DFT results

Experimentally, Li2SiO3 (Cmc21) has a volume of 9.84 Å³/atom (diffraction). Li2SiO3 [Cmc21] was studied in DFT-HSE06, where its average volume per atom equals 9.8 Å3/atom. Within DFT-r2SCAN, cubic Be23Hf6 [Fm-3m] is found to have a volumetric mass density of 6.78 g/cm³, an E_compound − E_competing phases of 34 meV per atom, a cohesive energy of 4.53 eV atom⁻¹ and a total density of states (TDOS) at E_F of 0.31 per eV per atom.